Computed values

We ran rVV10 on a neutral Mo antisite on the Te site (Mo_Te) (site 4 of 4) in ordered W0.25Mo0.75Te2 [P-6m2] (36-atom supercell) and found that its mean outward shift of the defect site's first shell of neighbours is -0.150 Å and its largest shift of a host atom is 0.150 Å. When the (010) surface of Sn3Te2 [P21/m] (slab thickness = 6.0 Å) is calculated with DFT (PBE), the electron affinity is 4.08 eV. We ran DFT (PBEsol) on ordered Al0.2In0.6Ga0.2P0.6As0.4 [Pm] (remark: doubtful: the gap is so narrow that the bands may be inverted) and found that its hole mass (harmonic mean over directions) is 0.119 m_e. We ran PBEsol+D3(BJ) on a P atom occupying a S lattice site (P_S) in ordered AlSe0.5S0.5 [P-6m2] (on 1 of 8 sublattice sites) (remark: doubtful) and found that its net spin moment of the cell is 0.982 μB. When a neutral S antisite on the W site (S_W) (next to 5 S and 1 Se) in a sheet of W2MoS5Se (27-atom supercell) is calculated with HSE06@PBE, the calculated widest gap near the Fermi level is 0.540 eV and the calculated gap between filled and empty levels is 0.540 eV. We ran DFT-LDA on SrCa2F6 [I4/mmm] and found that its calculated smallest direct gap is 6.922 eV. When FePtNi2 [P-6m2] is calculated with SevenNet-l3i5 (machine-learned potential), the formation energy is 0.03 eV per atom. We ran DFT-LDA on a (0001) film of Fe (thickness ~10 Å, Ru replacing the outermost Fe atoms) and found that its magnetic moment is 0.10 μB per atom. When the (11-20) surface of ordered CdSe0.5Te0.5 [P3m1] (slab thickness = 4.5 Å) is calculated with revPBE, the electron affinity is 3.33 eV. We ran DFT (PBE) on a Bi atom occupying a vanadium lattice site (Bi_V) in rutile VO2 [P42/mnm] (25% Bi doping) and found that its density of states within about 0.4 eV of the Fermi level is 0.411 states/eV per atom, its spin polarisation near the Fermi level is 80.00 %, its net spin moment of the cell is 2.008 μB and its largest spin moment on one atom is 0.742 μB. When RuGa3 [P42/mnm] is calculated with DFT-LDA, the volume is 16.9 Å³ per atom. As measured, it has a volume of 17.56 Å³/atom (diffraction). We ran DFT (PBE) on the (100) surface of MnP-type NiGe (slab thickness = 13.5 Å) and found that its mean distance to the nearest neighbour is 2.366 Å, its distance between the film's outermost nuclei is 12.70 Å and its shortest distance between two atoms is 2.328 Å. When a sheet of ordered Hf0.5Ti0.5SeTe [P2/m] (1L) is calculated with DFT-LDA, the work function is 5.20 eV. We ran DFT (PBEsol) on a P atom occupying an O lattice site (P_O) in K2NiO2 [I4/mmm] (doped at 1 in 10, biaxially strained by -1% in the (001) plane) and found that its lattice constant a is 3.879 Å, its lattice constant c is 13.07 Å, its mean distance from the doped site to its nearest neighbour is 1.987 Å and its change in volume per atom is 3.000 %. When the (11-20) surface of Sr2CaF6 [P-3m1] (slab thickness = 3.9 Å) is calculated with DFT (PBEsol), the ionization energy is 7.05 eV. When the (110) surface of D03 Fe3Co (slab thickness = 4.0 Å) is calculated with r2SCAN+rVV10, the density of states within about 0.2 eV of the Fermi level is 0.773 states/eV per atom, the spin polarisation near the Fermi level is -60.28 % and the largest spin moment on one atom is 2.936 μB. We ran HSE06 hybrid DFT on a (11-20) film of CdSiP2 (≈8-Å-thick layer with the outermost P substituted by Sb, indices in the ordered crystal's lattice basis) and found that its ionization energy is 5.17 eV. We ran CHGNet 0.3.0+D3(BJ) (machine-learned potential) on the (11-20) surface of CuInS2 [P63/mmc] (3.9 Å film) and found that its surface energy is 0.31 J/m². We ran DFT (PBE) on the (010) surface of VWSi4 [Cmmm] (3.9 Å film) and found that its work function is 4.43 eV. We ran r2SCAN+D3(BJ) on BiSb3Se3Te3 [Cm] and found that its volume is 30.4 Å³ per atom. We ran DFT (PBEsol) on greenockite (CdS) and found that its elastic constant C44 is 15.06 GPa, its Poisson's ratio (Hill average) is 0.371, its longitudinal speed of sound in a polycrystal is 4.168 km/s, its transverse speed of sound in a polycrystal is 1.890 km/s and its elastic Debye temperature is 217.8 K. Experiment gives it a C44 of 15.04 GPa (hexagonal, single crystal, constant electric field), a Poisson's ratio of 0.38 (hexagonal, 293 K, polycrystal average from single-crystal data), a longitudinal speed of sound of 4.5 km/s (single crystal, 300 K, piezoelectrically active mode), a transverse speed of sound of 1800 m/s (hexagonal, class 6mm, piezoelectrically stiffened shear mode v4D) and a Debye temperature of 220 K (wurtzite). We ran DFT (PBEsol) on a Cl atom occupying a S lattice site (Cl_S) (site 3 of 3) in ordered W0.4Mo0.6S0.6Se1.4 [Cm] (on 1 of 6 sublattice sites) (remark: doubtful: the moment doesn't fit the electron count, so bands are partly filled on this k-mesh) and found that its net spin moment of the cell is 0.534 μB and its largest spin moment on one atom is 0.308 μB. We ran DFT (PBEsol) on Hf3C2N [I4/mmm] and found that its density of states within about 0.4 eV of the Fermi level is 0.200 states/eV per atom. When GaAl3B2N6 [Cm] is calculated with HSE06@PBE, the calculated widest gap near the Fermi level is 5.408 eV and the calculated gap between filled and empty levels is 5.408 eV.